InGa3Te4 [P3m1] by PBE+D3(BJ) -> formation energy -0.29 eV/atom
SrCaSn2O6 [Fm-3m] by LDA (remark: doubtful: it includes the strain energy of another functional's geometry) -> formation energy -2.46 eV/atom
YZrTaV [Pmm2] by PBEsol -> formation energy 0.46 eV/atom
HfRuSi [F-43m] by PBEsol -> formation energy -0.42 eV/atom
ZnFeC2O6 [R-3] by r²SCAN+rVV10 -> formation energy -1.54 eV/atom
SrPbTi2S6 [P4/mmm] by LDA (remark: doubtful: it includes the strain energy of another functional's geometry) -> formation energy -1.30 eV/atom
CuSbF2Cl2 [Pmn21] by PBEsol+D3(BJ) (remark: doubtful: it includes the strain energy of another functional's geometry) -> formation energy -1.22 eV/atom
BeAu4S6 [R-3m] by PET-MAD-S 1.6 (machine-learned potential) -> formation energy -0.13 eV/atom
Be3ZnO3Se [Pm] by SevenNet-0 (machine-learned potential) -> formation energy -1.79 eV/atom
ZrTiGe2O8 [Immm] by MACE-MPA-0 (machine-learned potential) -> formation energy -2.51 eV/atom
Mg5S4Se [I4/mmm] by LDA -> formation energy -1.53 eV/atom
SrPbF4 [P4/nmm] by PET-MAD-S 1.6+D3(BJ) (machine-learned potential) -> formation energy -3.34 eV/atom
BAl3As3Sb [Ima2] by PBEsol -> formation energy -0.09 eV/atom
KAsCO [R3m] by PBEsol -> formation energy -0.45 eV/atom
LaScMn2O6 [P-3m1] by PBE (remark: doubtful: it includes the strain energy of another functional's geometry) -> formation energy -2.55 eV/atom
Na2MgHg [P63/mmc] by vdW-DF-cx -> formation energy -0.19 eV/atom
KAgTa2O6 [R32] by MACE-MPA-0 (machine-learned potential) (remark: doubtful) -> formation energy -2.48 eV/atom
PtNiSi [I-4m2] by optB88-vdW (remark: doubtful: it includes the strain energy of another functional's geometry) -> formation energy -0.50 eV/atom
Tl5VF9 [Pmc21] by PBE+U -> formation energy -2.42 eV/atom
M'-type YTaO4, initially P2/c by WC (remark: doubtful: it includes the strain energy of another functional's geometry) -> formation energy -3.34 eV/atom; vs experiment: formation enthalpy = -2067 kJ/mol, or -3.571 eV/atom (M' monoclinic, powder, 298 K, oxide melt solution calorimetry with literature oxide enthalpies)
Al2B2As3P [P-6m2] by LDA -> formation energy 0.38 eV/atom
SmPrV4Ge4 [P4/mmm] by PBE -> formation energy -0.51 eV/atom
Ta3VS10 [Pm] by vdW-DF-C09 -> formation energy -0.79 eV/atom
Hf2W3N5 [R-3m] by PBEsol -> formation energy -0.76 eV/atom
Nb2Ta3 [I4/mmm] by PET-MAD-S 1.6 (machine-learned potential) -> formation energy 0.00 eV/atom
PbSi3C2Ge2 [R3m] by PET-OMat-S (machine-learned potential) -> formation energy 0.23 eV/atom
GeSSe [P3m1] by PBE+D3(BJ) -> formation energy -0.24 eV/atom
CuPt-ordered InGaAs2 by rSCAN -> formation energy -0.40 eV/atom
PtS2 [Pnnm] by revPBE -> formation energy -0.10 eV/atom; vs experiment: PtS2 (P-3m1): formation enthalpy = -26.4 kcal/mol (298 K)
Hf2N2ClBr [Pmm2] by PBE+D3(BJ) -> formation energy -1.90 eV/atom
In3PAs2 [Imm2] by PET-OMAD-S (machine-learned potential) -> formation energy -0.20 eV/atom
Hf2WSiO8 [I-4m2] by r2SCAN -> formation energy -2.95 eV/atom